Simulation summary

Within SevenNet-l3i5 (machine-learned potential), Hf3ZrTiN5 (Imm2) is found to have a formation energy per atom of -1.76 eV atom⁻¹.
PdMnSbBi (P3m1) was studied in PBEsol, where its length of lattice vector a equals 4.179 Å, its c equals 5.542 Å, its density ρ equals 9.747 g/cm3, its avg. NN distance r$_{NN}$ equals 2.730 Å, its shortest Pd–X distance (X in the first shell) equals 2.683 Å and its maximum distance from Pd to its first-shell neighbors equals 2.859 Å.
Within r²SCAN, InGaAs2 (P3m1) (remark: doubtful: it includes the strain energy of another functional's geometry) is found to have a formation energy per atom of -0.39 eV atom⁻¹.
Within r²SCAN, PbBi$_2$RuO$_6$ (R32, no. 155) (at 6 GPa) is found to have a length of lattice vector a of 6.116 Å, a c of 14.52 Å, a density ρ of 8.708 g/cm3, an avg. NN distance r$_{NN}$ of 2.039 Å and a mean bond length between the Ru site and its 3 nearest neighbours of 1.796 Å.
Experiment gives NaSb (P21/c) a volume of 29.80 Å³/atom (diffraction). NaSb (F-43m) was studied in PBE+D3, where its volume per atom equals 40.5 Å3/atom.
Within PET-OMat-S (machine-learned potential), CrWB$_2$ (Amm2, no. 38) (+2.4% biaxial strain in the (100) plane, other dimensions held) is found to have an E(ε) − E(0) of 21.89 meV atom⁻¹ and an average of the two in-plane principal stresses (tension taken as positive) of 14.66 GPa.
β′-AuZn was studied in rSCAN, where its DOS near E$_F$ (about ±0.2 eV) equals 0.226 states/eV per atom and its average Fermi velocity equals 15.30 10⁵ m/s.
IrPtSi$_4$ (P4/mmm, no. 123) (+1.5% shear strain between [100] and [001]) was studied in PBE, where its avg. NN distance r$_{NN}$ equals 2.479 Å, its shortest Si–X distance (X in the first shell) equals 2.471 Å and its maximum distance from Si to its first-shell neighbors equals 2.936 Å.
MgGe$_2$SiO$_5$ (P3m1, no. 156) was studied in rVV10, where its volume per atom equals 13.5 Å3/atom.
CaLaNi$_2$S$_6$ (Fm-3m, no. 225) was studied in PBEsol, where its volume per atom equals 17.9 Å3/atom.
Within PET-MAD-S 1.6+D3(BJ) (machine-learned potential), wurtzite GaN (P63mc) (+0.5% biaxial strain in the (0001) plane) is found to have an E(ε) − E(0) of 0.748 meV atom⁻¹ and an average of the two in-plane principal stresses (tension taken as positive) of 2.131 GPa.
Experimentally, SrTiO3 (Pm-3m) has a volume of 11.91 Å³/atom (diffraction). cubic STO was studied in PBE, where its volume per atom equals 12.3 Å3/atom.
Cd$_5$ZnP$_2$BiAs (Amm2, no. 38) (+3% biaxial strain in the (001) plane) was studied in MACE-MPA-0 (machine-learned potential), where its E(ε) − E(0) equals 7.607 meV atom⁻¹ and its average of the two in-plane principal stresses (tension taken as positive) equals 1.429 GPa.
ordered Mg$_{0.75}$Zn$_{0.25}$SiP$_2$ (P1, no. 1) was studied in PBEsol, where its volume per atom equals 20.3 Å3/atom.
Li$_3$SbO$_4$ (lithium orthoantimonate) (P-43m, no. 215) was studied in PBEsol+D3(BJ), where its softest optical mode frequency at q = 0 (negative if unstable) equals -161.2 cm^-1.
Within PBE, YInGeSiO7 (P1) (-1% biaxial strain in the (001) plane) is found to have a volume per atom of 13.2 Å3/atom.
Within PBE, ordered CeSn$_{0.5}$Si$_{0.5}$O$_4$ (I-4m2, no. 119) (remark: without LO-TO splitting) is found to have a top zone-centre optical mode of 827 cm^-1.
Within HSE06@PBE, ZrGe$_2$SiO$_8$ (Cmmm, no. 65) is found to have a theoretical minimum direct band gap of 4.043 eV.
CdI2-type hafnium diselenide was studied in LDA, where its volume per atom equals 23.2 Å3/atom.
In$_2$GaP$_3$ (P3m1, no. 156) was studied in PBE+D3(BJ), where its volume per atom equals 24.0 Å3/atom.
Sn3SSeTe (P3m1) was studied in SevenNet-l3i5 (machine-learned potential), where its volume per atom equals 28.6 Å3/atom.
Within PBE, L12 Au$_3$Ni is found to have a volume per atom of 16.2 Å3/atom.
ordered W$_{0.5}$Mo$_{0.5}$ (Cmmm, no. 65) (+0.75% biaxial strain in the (010) plane) was studied in LAK, where its volume per atom equals 16.6 Å3/atom.
GeZr$_2$NbO$_8$ (P-4m2, no. 115) was studied in MACE-MPA-0 (machine-learned potential), where its softest optical mode frequency at q = 0 (negative if unstable) equals -66.41 cm^-1.
Ni$_3$Cu$_3$Sn$_2$ (Amm2, no. 38) (+2.4% biaxial strain in the (100) plane) was studied in RPBE, where its theoretical VBM–CBM gap equals 0.00 eV.
ordered PbGe$_{0.5}$Si$_{0.5}$ (R3m, no. 160) was studied in MACE-MPA-0 (machine-learned potential), where its formation energy per atom equals 0.21 eV atom⁻¹.
A sheet of TiSe2 was studied in MS2, where its EA equals 5.58 eV.
Fe$_2$CoNi (P4mm, no. 99) (+4.5% uniaxial strain along [110], other dimensions held) was studied in PBEsol, where its avg. NN distance r$_{NN}$ equals 2.423 Å, its shortest Fe–X distance (X in the first shell) equals 2.410 Å and its maximum distance from Fe to its first-shell neighbors equals 2.949 Å.
Within PBE+SOC, L10 PdZn (P4/mmm) (+1.6% uniaxial strain along [001], other dimensions held) is found to have a DOS near E$_F$ (about ±0.2 eV) of 0.213 states/eV per atom and an average Fermi velocity of 11.47 10⁵ m/s.
Within PBEsol, Co$_3$NiGe$_2$ (Pm, no. 6) (+4.5% shear strain between [100] and [010]) is found to have an avg. NN distance r$_{NN}$ of 2.339 Å, a shortest Co–X distance (X in the first shell) of 2.312 Å and a maximum distance from Co to its first-shell neighbors of 2.837 Å.
ordered YSc$_{0.5}$In$_{0.5}$N$_2$ (R3m, no. 160) (+1.5% shear strain between [1-100] and [0001]) was studied in SevenNet-0+D3(BJ) (machine-learned potential), where its E(ε) − E(0) equals 0.714 meV atom⁻¹ and its shear stress σ$_s$ equals 1.158 GPa.
InAlO$_3$ (Imma, no. 74) (+2% biaxial strain in the (010) plane) was studied in PBE, where its length of lattice vector a equals 5.415 Å, its b-axis lattice constant equals 7.489 Å, its c equals 5.211 Å, its density ρ equals 5.965 g/cm3, its avg. NN distance r$_{NN}$ equals 1.981 Å and its shortest O–X distance (X in the first shell) equals 1.942 Å.